Compound  Symmetry  Method  Result  experiment
rhombohedral dicalcium nitride (Ca2N)  #166  vdW-DF2  lattice constant a 3.640 Å; lattice constant c 19.162 Å  a = 3.627, c = 18.972 Å (298 K, diffraction)
RbAuCl4  C2/c  r²SCAN+D3  lattice constant a 12.268 Å; lattice constant b 5.782 Å; lattice constant c 9.835 Å; cell angle β 101.08 degrees  b = 5.902 Å (crystal structure determination, on the paper's own axes)
B2 ScCu  Pm-3m  vdW-DF2  lattice constant a 3.315 Å  a = 3.257 Å (experimental lattice constant quoted from earlier work)
L21 SnMnRh2  -  r²SCAN+rVV10  lattice constant a 6.230 Å  a = 6.252 Å (diffraction)
ilmenite sodium bismuthate(V)  #148  vdW-DF-cx  lattice constant a 5.623 Å; lattice constant c 16.088 Å  a = 5.56, c = 16.02 Å (diffraction)
niobium tin carbide MAX phase  -  DFT (LDA)  lattice constant a 3.213 Å; lattice constant c 13.647 Å  a = 3.243, c = 13.774 Å (293 K, powder XRD)
monoclinic In2Li2SiS6  #9  hybrid DFT (HSE06)  lattice constant a 12.188 Å; lattice constant b 7.101 Å; lattice constant c 12.159 Å; cell angle β 109.95 degrees  a = 12.074, b = 7.022, c = 12.08 Å (single crystal, 296 K, single-crystal diffraction, on the paper's own axes)
C14 HfMn2  P63/mmc  MS2  lattice constant a 4.916 Å; lattice constant c 8.192 Å  a = 5.007, c = 8.237 Å (MgZn2 type (C14))
yellow-phase cesium tin triiodide  -  DFT (r2SCAN)  lattice constant a 10.626 Å; lattice constant c 17.944 Å  a = 10.35, b = 4.763, c = 17.684 Å (300 K, X-ray diffraction, on the paper's own axes)
Magnéli phase tetratitanium heptoxide  -  r²SCAN+rVV10  lattice constant a 5.576 Å; lattice constant b 6.902 Å; lattice constant c 7.093 Å; cell angle α 64.21 degrees; cell angle β 71.20 degrees; cell angle γ 74.99 degrees  a = 5.593 Å (X-ray diffraction, on the paper's own axes)
hexagonal tungsten tetraboride (WB4)  #194  vdW-DF-cx  lattice constant a 2.948 Å; lattice constant c 10.995 Å  -
chalcopyrite copper gallium selenide  -  AM05  lattice constant a 5.585 Å; lattice constant c 11.099 Å  a = 5.619, c = 11.026 Å (293 K, diffraction)
orthorhombic potassium peroxide (K2O2)  #64  DFT (r2SCAN)  lattice constant a 6.706 Å; lattice constant b 6.966 Å; lattice constant c 6.476 Å  a = 6.736, b = 7.001, c = 6.479 Å (diffraction, on the paper's own axes)
rutile-type chromium dioxide  -  AM05  lattice constant a 4.399 Å; lattice constant c 2.882 Å  a = 4.41, c = 2.91 Å (tetragonal)
orthorhombic vanadium(III) oxide chloride (VOCl)  #59  DFT (r2SCAN)  lattice constant a 3.304 Å; lattice constant b 3.758 Å; lattice constant c 8.189 Å  a = 3.77, b = 3.297, c = 7.907 Å (orthorhombic Pmmn, paramagnetic, 150 K, neutron powder diffraction, on the paper's own axes)
GdIr2  Fd-3m  DFT-PBE  lattice constant a 7.608 Å  a = 7.55 Å (C15 Cu2Mg type)